{"compound": "AlB2-type titanium diboride", "space_group": "P6/mmm", "method": "GGA-PBE", "cell volume per atom [Å³ per atom]": 9, "lab value": "volume 8.59 Å³/atom (diffraction)"}